DFT results

compound & space group & case & expt. & functional & remark & volume [Å³/atom] \\
\hline
AuBO2 & P3m1 & - & - & PBEsol & - & 9.7 \\
La2CoO4 & I4/mmm & -1% biaxial strain in the (001) plane & unstrained La2CoO4 (Cmce): volume = 13.50 Å³/atom (diffraction) & PBEsol & - & 12.7 \\
AlSc2N3 & R3 & - & - & r²SCAN & - & 12.4 \\
Al2NP & P3m1 & at 20 GPa & - & PET-OMAD-S+D3(BJ) (machine-learned potential) & - & 12.8 \\
Sr6Ru2ZnO12 & C2/m & -1.2% biaxial strain in the (001) plane & - & PBEsol & - & 13.3 \\
AuH & P63mc & - & - & PBE & - & 13.3 \\
Ga3AlN4 & Cm & +1% biaxial strain in the (100) plane & - & PBE & - & 11.7 \\
TaO2Br (tantalum dioxybromide) & P4/mmm & - & - & r²SCAN & - & 19.7 \\
Nb3MoO8 & Cm & at 6 GPa & - & r²SCAN & - & 12.6 \\
Cu8PdMg3 & P-4m2 & - & - & PBEsol & - & 13.5 \\
ordered Li2Mg0.5Zn0.5Si0.5Ge0.5O4 & Pm & - & - & PET-OMat-S (machine-learned potential) & - & 10.8 \\
Ni6CoPt & P4/mmm & - & - & PBE & - & 11.6 \\
RbLaCuO3 & Imm2 & at 2 GPa & - & PBE & - & 15.7 \\
ThGeSe & I4/mmm & - & - & PBEsol & - & 23.3 \\
CsCl-type LiAg & Pm-3m & +1% uniaxial strain along [110] & unstrained LiAg (Pm-3m): volume = 15.90 Å³/atom (diffraction) & PET-OMat-S (machine-learned potential) & - & 16.1 \\
B2 RuV & - & - & volume = 13.50 Å³/atom (diffraction) & PBE & - & 13.6 \\
YNaSeTe & R3m & - & - & PET-MAD-S 1.6 (machine-learned potential) & - & 28.4 \\
GaSb3SeTe5 & Imm2 & +2% uniaxial strain along [010] & - & PBEsol & - & 29.1 \\
VWTa3C5 & Imm2 & +1% biaxial strain in the (001) plane & - & PBEsol & - & 10.6 \\
W2N & I41/amd & - & - & PET-OMAD-S (machine-learned potential) & - & 12.0 \\
L10 NiFe & P4/mmm & - & volume = 11.49 Å³/atom (diffraction) & PBEsol & - & 10.8 \\
Sc2YBN4 & Cm & at 6 GPa & - & PBEsol & - & 11.0 \\
TiMg2GeO6 & R3 & -1% biaxial strain in the (0001) plane & - & rigid-ion Morse (force field) & - & 10.1 \\
CuAu-ordered GaP0.5As0.5 & - & - & - & PBEsol & - & 21.3 \\
PbGe7 & P3m1 & - & - & LDA & - & 24.6 \\
CaCl2-type CaBr2 & Pnnm & - & volume = 32.74 Å³/atom (diffraction) & PET-OMat-S+D3(BJ) (machine-learned potential) & - & 32.0 \\
Pb2ScTaO6 (lead scandium tantalate) & Pmm2 & - & - & SCAN & doubtful: the cell isn't fully relaxed & 13.7 \\
AgLaO2 & R-3m & - & - & PET-OMAD-S (machine-learned potential) & - & 18.9 \\
ordered W0.25Mo0.75Se2 & P-6m2 & - & - & rVV10 & - & 21.3 \\
WC-type ZrS & P-6m2 & - & ZrS (P4/nmm): volume = 19.88 Å³/atom (diffraction) & AM05 & - & 17.3 \\
ordered PbSe0.2Te0.8 & R-3m & -3% uniaxial strain along [11-20] & - & PBEsol & - & 32.0 \\
AgNb & P4/nmm & - & - & MACE-MPA-0 (machine-learned potential) & - & 18.2 \\